{"formula": "K4(S2)(CO3)", "sg": "No. 38", "xc": "DFT-HSE06", "calculated smallest valence-to-conduction band separation at the same k-point [eV]": 3.25}
{"formula": "Ga5C4", "sg": "No. 5", "xc": "DFT-r2SCAN", "volume [Å³/atom]": 15}
{"formula": "AlGe5", "sg": "No. 194", "xc": "DFT-r2SCAN", "enthalpy of formation [eV/atom]": 0.3}
{"formula": "La5Sb4P", "sg": "No. 194", "xc": "r2SCAN+rVV10", "calculated VBM–CBM gap [eV]": 0.0}
{"formula": "Mg2NbN3", "sg": "P42/mnm", "xc": "DFT-r2SCAN", "shear modulus of elasticity [GPa]": 39, "E-modulus [GPa]": 104}
{"formula": "BaTi2O4", "sg": "Pmma", "xc": "r2SCAN+U", "calculated density [g/cm3]": 4.81}
{"formula": "NaNbO3", "sg": "R3c", "xc": "DFT-HSE06", "calculated smallest valence-to-conduction band separation at the same k-point [eV]": 4.30, "experiment": "NaNbO3 (Pbcm): smallest direct gap = 4.45 eV (295 K, spectroscopic ellipsometry)"}
{"formula": "Ta4Mo2C5", "sg": "No. 166", "xc": "DFT-r2SCAN", "enthalpy of formation [eV/atom]": -0.5}
{"formula": "Ba6Ni3O10", "sg": "No. 71", "xc": "DFT-r2SCAN", "enthalpy of formation [eV/atom]": -2.2}
{"formula": "Cr3C2 (chrome carbide)", "sg": "No. 62", "xc": "DFT-r2SCAN", "shear modulus of elasticity [GPa]": 166, "E-modulus [GPa]": 402, "experiment": "shear modulus = 182 GPa (polycrystal, ultrasonic interferometry), Young's modulus = 373 GPa (orthorhombic, ceramic)"}
{"formula": "NaTi(CN2)2", "sg": "R-3m", "xc": "DFT-r2SCAN", "volume [Å³/atom]": 12}
{"formula": "Y2IrO5", "sg": "No. 2", "xc": "DFT-r2SCAN", "calculated density [g/cm3]": 6.99, "energy relative to competing phases [meV per atom]": 52, "atomisation energy per atom [eV/atom]": 6.44}